DFT results

Crystal	Symmetry	measured	Functional	Volume [Å³ per atom]
Co2 In5 Zr4	No. 10	-	PBEsol	19.7
Nb36 O96 Sr5 Zn1	No. 5	-	r2SCAN	12.9
Cu1 Fe4 Ti5	No. 123	-	r2SCAN	13.3
Han purple	No. 142	volume 14.07 Å³/atom (293 K, diffraction)	r2SCAN	14.0